Calculated properties

crystal	symmetry	case	experiment	functional	remark	result
Mn	P6₃/mmc, hexagonal	(0001) surface plane, film 4.0 angstroms in thickness	-	PBEsol	-	density of states within about 0.2 eV of the Fermi level 1.333 states/eV per atom
Zr₄Ti₄Zn₄Ga₃Si	I222, orthorhombic	-	-	PET-MAD-S 1.6 (machine-learned potential)	-	volume 16.8 Å³/atom
Sn₃Ge₃SeS₃Te₂	Cm, monoclinic	-	-	r2SCAN	doubtful: it includes the strain energy of another functional's geometry	energy of mixing from Sn3Ge3Se4Te2 and Sn3Ge3S4Te2 in the Cm structure 5.481 meV/atom
CaPd₂Sn	P6₃/mmc, hexagonal	(101̄0) surface plane, film 7.9 angstroms in thickness	-	PBEsol	-	surface energy 1.25 J/m2
β-V₂O₅	-	Ge dopant on an O site (site 5 of 5), 1/20 substitution	-	LDA	doubtful: it includes the strain energy of another functional's geometry	substitution energy 4.14 eV
PbSn3S4	Pm	neutral S vacancy (site 2 of 4), 32-atom cell	-	r2SCAN0	-	calculated widest gap near the Fermi level 1.700 eV; calculated gap between filled and empty levels 1.700 eV
half-Heusler TiRhSb	-	(110) surface plane, film 8.6 angstroms in thickness	-	r2SCAN	-	mean distance to the nearest neighbour 2.524 Å; distance between the film's outermost nuclei 6.921 Å; shortest distance between two atoms 2.391 Å
Nb₂V₃Fe	R3̄m, rhombohedral	Mo dopant on a Fe site, 1/4 substitution	-	PBEsol	-	density of states within about 0.4 eV of the Fermi level 0.920 states/eV per atom
Mg₄La₂RhAg	Amm2, orthorhombic	neutral La-site vacancy (17-fold site), pure-element reservoirs, 32-atom supercell	-	PBEsol	-	formation energy 2.63 eV
RuCu₆Ni₂	Immm, orthorhombic	-	-	PBEsol	-	formation energy 0.16 eV/atom
D022 NbPd₃	I4/mmm, tetragonal	Cd dopant on a Nb site, 1/9 substitution	-	rev-vdW-DF2	-	density of states within about 0.4 eV of the Fermi level 0.531 states/eV per atom
Hf₆CuZn₅	Immm, orthorhombic	-	-	SevenNet-0 (machine-learned potential)	-	volume 17.8 Å³/atom
Ti2Co2Pd	P4/mbm	(101) surface, 9.3 Å film	-	PBEsol	-	density of states within about 0.2 eV of the Fermi level 0.904 states/eV per atom
Sn₂Se₃	R3̄m, rhombohedral	neutral Se-site vacancy (3-fold site), Sn-rich case, periodic cell with 35 atoms	-	r2SCAN+D3(BJ)	-	formation energy 0.48 eV
Mo₂SSe₂Te	-	Sb dopant on a Se site (site 2 of 2) in a sheet, 1/12 substitution	-	PET-OMat-S (machine-learned potential)	-	substitution energy 1.36 eV
TiCoAl	P6̄2m, hexagonal	(101̄0) surface plane, film 13.9 angstroms in thickness	-	PBEsol	-	magnetic moment 0.01 μB/atom
epsilon-InSe	-	Na dopant on a Se site (site 2 of 2), 1/16 substitution	undoped InSe (P-6m2): band gap = 1.31 eV (4 K, near-band-edge photoluminescence peak)	DD-RSH-CAM	doubtful	calculated widest gap near the Fermi level 0.548 eV; net spin moment of the cell 0.500 μB; largest spin moment on one atom 0.047 μB
ScBiO₃	P2₁/c, monoclinic	(001) surface plane, film 15.0 angstroms in thickness	-	r2SCAN+rVV10	-	electron affinity 2.40 eV
W3MoSi8	P4/mmm	neutral Si vacancy (site 3 of 4), 48-atom cell, from the pure elements	-	MACE-MPA-0 (machine-learned potential)	-	formation energy 2.06 eV
Ti₃Sb	Pm3̄m, cubic	(111) surface plane, film 4.7 angstroms in thickness	-	PET-OMAD-S (machine-learned potential)	-	surface energy 1.36 J/m2
UAs₂	P4/nmm, tetragonal	(100) surface plane, film 3.9 angstroms in thickness	-	PBEsol	-	magnetic moment 0.00 μB/atom
Nb₃Ru	Cmcm, orthorhombic	(001) surface plane, film 4.5 angstroms in thickness	-	r2SCAN	-	work function 4.30 eV
WCoPt₂	I4/mmm, tetragonal	(100) surface plane, film 5.7 angstroms in thickness	-	r2SCAN	-	largest spin moment on one atom 2.024 μB
Ta₂CoAl₃	P6₃/mmc, hexagonal	-	-	PBEsol	-	bulk modulus 184 GPa
Zr5TiZn4	P4/mmm	-	-	optB88-vdW	-	density of states within about 0.2 eV of the Fermi level 0.779 states/eV per atom
W₅Mo	C2/m, monoclinic	(100) surface plane, film 14.2 angstroms in thickness	-	r2SCAN	-	mean distance to the nearest neighbour 2.684 Å; distance between the film's outermost nuclei 12.39 Å; shortest distance between two atoms 2.594 Å
TcBr₃	Pmmn, orthorhombic	W dopant on a Tc site, 25% W doping	-	LDA	-	density of states within about 0.4 eV of the Fermi level 0.805 states/eV per atom
KCrSeTe	R3m, rhombohedral	-	-	PBEsol+DMFT	-	largest lasting moment of a d shell in the paramagnet 3.382 μB; largest instantaneous moment of a d shell 3.571 μB
Sc₂NiAg	P4/mmm, tetragonal	(110) surface plane, film 6.7 angstroms in thickness	-	PBEsol	-	density of states within about 0.2 eV of the Fermi level 0.793 states/eV per atom
Al₂O₃	P2₁/c, monoclinic	(001) surface plane, film 10.1 angstroms in thickness	Al2O3 (phase not stated): electron affinity = 1.92 eV	TASK	-	electron affinity 3.02 eV
Sr₂CaMoN₄	Pmn2₁, orthorhombic	neutral Ca antisite on the Sr site, supercell of 32 atoms	-	PBEsol	-	calculated widest gap near the Fermi level 2.208 eV; calculated gap between filled and empty levels 2.208 eV
Sr₂Zn₃O₅	Immm, orthorhombic	(010) surface plane, film 8.4 angstroms in thickness	-	LDA	-	calculated band gap 1.59 eV